First-principles data

Crystal, Symmetry, Case, Theory, Remark, Result, measured
In2Ga3AlAs5P, Cm, -, MACE-MPA-0 (machine-learned potential), -, volume 25.1 Å³/atom, -
CdMg₃SeTe₂S, Pmm2, -, DFT (PBEsol), -, density 3.968 g/cm³; mean distance to the nearest neighbour 2.593 Å; lattice constant a 4.356 Å; lattice constant b 8.717 Å; lattice constant c 6.078 Å; mean distance from Te to its 4 nearest neighbours 2.760 Å, -
Ta₃TiC₄, P4/mmm, "neutral Ti vacancy, 32-atom supercell", DFT (PBEsol), -, density of states within about 0.4 eV of the Fermi level 0.254 states/eV per atom, -
RuTi (1 1 0), Pm3̄m, 12.8 Å thick film, DFT-LDA, -, surface energy 3.00 J/m2, -
BiAsSeTe2, R3m, "sheet, 2 layers", HSE06@PBE, doubtful, electron affinity 4.41 eV, -
In₃GaSe₃S, P3m1, "Cd-on-In substitution (next to 1 In and 3 S), 16.7% Cd-doped", PBE+D3(BJ), -, lattice constant a 3.961 Å; lattice constant c 16.07 Å; mean distance from the doped site to its 4 nearest neighbours 2.531 Å; change in volume per atom 0.256 %, -
Li2TaSbO6, R-3, "(11-20) surface, 10.4 Å film", PW91, -, electron affinity 4.91 eV, -
Na₄TiSnO₆, C2, -, MACE-MPA-0 (machine-learned potential), -, shear modulus (Hill average) 52.81 GPa; Young's modulus (Hill average) 130.8 GPa; highest zone-centre vibration of the computed cell 595.0 cm⁻¹; energy of mixing from Na2TiO3 and Na2SnO3 in the C2/c structure 19.75 meV/atom; Poisson's ratio (Hill average) 0.238; longitudinal speed of sound in a polycrystal 6.146 km/s, -
Sr₂Ca₂SiGe (1 0 0), Pmn2₁, 7.4 Å thick film, PET-OMAD-S+D3(BJ) (machine-learned potential), -, surface energy 1.02 J/m2, -
K₂Na₂Pb₂P₃N, Fmm2, -, PET-MAD-S 1.6 (machine-learned potential), -, highest zone-centre vibration of the computed cell 350.9 cm⁻¹, -
HfZrTiN₃ (112̄0), P3m1, 4.7 Å thick film, DFT (PBEsol), -, density of states within about 0.2 eV of the Fermi level 0.617 states/eV per atom, -
rock-salt scandium arsenide, Fm3̄m, "neutral Li interstitial, Sc-rich environment, 32 atoms per supercell", SevenNet-0 (machine-learned potential), -, defect formation energy 0.23 eV, -
Ga₅P₂NAs₂, Pm, -, DFT (PBE), -, energy of mixing from Ga5P3As2 and Ga5N3As2 in the R3m structure 45.21 meV/atom, -
Ga₄PAs₂Sb, R3m, "Te-on-Sb substitution, sublattice concentration 1/4", DFT (PBE), doubtful: it includes the strain energy of another functional's geometry, substitution energy -0.04 eV, -
fluorite-type CoSi2, Fm-3m, "(110) surface, 3.8 Å film", PW91, -, work function 4.81 eV, CoSi2 (Fm-3m): work function = 4.4 eV (approximate mid-value of reported values)
ordered GeS₀.₅Se₀.₅, Pmc2₁, "ultrathin sheet, thickness of 2 layers", r2SCAN meta-GGA, doubtful, ionization energy 4.89 eV, "GeS0.5Se0.5 (alloy, Pnma): ionisation energy = 5.6 eV (XPS)"